Computed values

When PbWO4 (I41/a) is measured, the optical gap is 3.8 eV (Urbach fit of room-temperature absorption edge). At the HSE06@PBE level, scheelite-type PbWO4 [I41/a] shows a computed Eg^dir of 4.600 eV.
As measured, AlAs (F-43m) has a density of 3.76 g/cm³ (zincblende, calculated from lattice parameter) and a = 5.661 Å (zincblende, 298 K). At the GGA-PBE level, zinc-blende AlAs [No. 216] shows a volumetric mass density of 3.601 g/cm³, an average nearest-neighbor distance ⟨dNN⟩ of 2.481 Å, a unit-cell parameter a of 5.728 Å and an average As-site bond length (4 nearest neighbors) of 2.481 Å.
According to r²SCAN, SiC [Pmm2] has a maximum first-shell bond length around carbon of 1.893 Å.
At the PBE0@PBE level, cubic Cs3AlF6 [No. 225] shows a computed Eg^dir of 9.605 eV.